Within r2SCANh, YFe2O5 [#55] is found to have a calculated band gap of 2.12 eV. Zr4TiC5 [C2/m] was studied in r2SCAN meta-GGA, where its calculated band gap equals 0.00 eV. Ba6Sn5O16 [I4/mmm] was studied in HSE06 hybrid DFT, where its calculated band gap equals 2.79 eV. BaGa2Te4 [#97] was studied in an optimally tuned hybrid with spin-orbit coupling, where its calculated band gap equals 1.19 eV. Within r2SCAN meta-GGA, MgAl6SiP8 [#6] is found to have a calculated band gap of 2.16 eV. Within r2SCAN meta-GGA, Sc14ThN15 [I4/m] is found to have a calculated band gap of 0.00 eV. Within DD-r2SCANH with spin-orbit coupling, K2Pb2Ti2O7 [#147] is found to have a calculated band gap of 5.10 eV. La4Cu2O4(SO4)Se2 [Ccce] was studied in HSEsol, where its calculated band gap equals 2.97 eV. Lu2PaNpO8 [#119] was studied in HSE06 hybrid DFT, where its calculated band gap equals 2.85 eV. B4AsP3 [#121] was studied in HSE06 hybrid DFT, where its calculated band gap equals 1.90 eV. PbGe2O5 [P21/c] was studied in HSE06 hybrid DFT, where its calculated band gap equals 4.22 eV. Within optB86b-vdW, BaSnTeIF [#129] is found to have a calculated band gap of 0.62 eV. Within r2SCAN+rVV10, alpha-vanadium pentoxide is found to have a calculated band gap of 2.05 eV. Measurements on it find a band gap of 2.24 eV (single crystal). LiMn11Ge11O32(CO4) [#1] was studied in HSE06 hybrid DFT, where its calculated band gap equals 1.87 eV. Within r2SCAN0, Sr6MgPt7F42 [#148] is found to have a calculated band gap of 6.24 eV. yavapaiite-type BaHf(PO4)2 was studied in r2SCAN meta-GGA, where its calculated band gap equals 5.62 eV. Within HSE06+D3, NaMg2BiTe [#62] is found to have a calculated band gap of 1.38 eV. Within HSE06 hybrid DFT, NiNb3F18 [#150] is found to have a calculated band gap of 3.29 eV. ZrTe2O8 [#15] was studied in HSE06 hybrid DFT, where its calculated band gap equals 3.05 eV. LiCa2Mg2AlN4 [#12] was studied in DD-r2SCANH, where its calculated band gap equals 4.19 eV. CsLuHf2O6 [Pmm2] was studied in r2SCAN meta-GGA, where its calculated band gap equals 4.31 eV. Within HSE06 hybrid DFT, bismuth telluride [#166] is found to have a calculated band gap of 1.14 eV. Experimentally, it has a band gap of 0.15 eV (0 K). Nb2SiTe4 [#14] was studied in r2SCAN meta-GGA, where its calculated band gap equals 0.22 eV. Experimentally, it has a band gap of 0.39 eV (monoclinic layered, 77 K, scanning tunnelling spectroscopy). CuNiF6 [#2] was studied in HSE06 hybrid DFT, where its calculated band gap equals 1.89 eV. Al4Si3O12 [Cmcm] was studied in r2SCANh, where its calculated band gap equals 6.24 eV. SrMg2N2 [#164] was studied in HSE06 hybrid DFT, where its calculated band gap equals 2.96 eV. Ta14Nb4W6GeS3 [#99] was studied in r2SCAN meta-GGA, where its calculated band gap equals 0.00 eV. Within HSE06 hybrid DFT, 2H-chromium disulfide is found to have a calculated band gap of 1.01 eV. Within DD-r2SCANH with spin-orbit coupling, KInO2 [#166] is found to have a calculated band gap of 5.04 eV. Within HSE06 hybrid DFT, half-Heusler HfIrAs [#216] is found to have a calculated band gap of 0.18 eV. Within r2SCAN meta-GGA, Co4Ge [#87] is found to have a calculated band gap of 0.00 eV. CaMgAlPN4 [#82] was studied in DD-r2SCANH, where its calculated band gap equals 6.11 eV.